Computed values

Formula  Space group  expt.  Functional  Average volume per atom [Å^3/atom]
Br$_{6}$Cs$_{2}$CuPb  Fm$\bar{3}$m, cubic  -  DFT-PBEsol  32.3
trilithium tantalate (Li$_{3}$TaO$_{4}$)  I4/mmm, tetragonal  Li3TaO4 (C2/c): volume = 9.43 Å³/atom (293 K, diffraction)  DFT-PBEsol  8.9